crystal	symmetry	system	theory	result	expt.
ordered Ba₀.₅Sr₀.₅TaO₃	P4/mmm, #123	+1.6% [100] uniaxial strain	PET-MAD-S 1.6 (machine-learned potential)	volume per atom 13.5 A^3/atom	-
TiO₂	P3₂21, #154	-	PBEsol	volume per atom 19.7 A^3/atom	TiO2 (P42/mnm): volume 10.38 Å³/atom (diffraction)
ordered Mo₀.₅W₀.₅S₂	-	isolated sheet, +3% in-plane uniaxial strain perpendicular to the shortest lattice vector	Stillinger-Weber (force field)	strain energy E_s 8.391 meV per atom; 2D uniaxial stress σ (positive in tension) 3.131 N/m	-
alpha-Al2O3	R-3c	-	PBE	lowest zone-centre optic mode frequency (negative when imaginary) 283.5 cm-1; direction-averaged optical dielectric constant 3.286	electronic permittivity 3.1 (single crystal, 300 K)